How well do first-principles methods describe Bi2TeI (R-3m)?

Bulk modulus: measured: 37 GPa (powder, synchrotron XRD in a diamond anvil cell) | calculated: r²SCAN+rVV10 22.2 GPa
Lattice constant a: measured: 4.38 Å (XRD) | calculated: PBE+D3(BJ) 4.394 Å; r²SCAN+D3(BJ) 4.381 Å